First-principles data

Calculations on antifluorite Li2Se (Fm-3m) with vdW-DF-cx yield a cell volume per atom of 18.0 Å³/atom. Measurements on Li2Se (Fm-3m) find a volume of 18.05 Å³/atom (diffraction).
With r²SCAN+D3, we obtain for monoclinic Pb$_2$NbO$_2$(SeO$_3$)$_2$Cl (P2$_1$) an a of 8.505 Å, a lattice constant b of 5.408 Å, a c-axis length of 10.730 Å and a β angle of 111.78 degrees.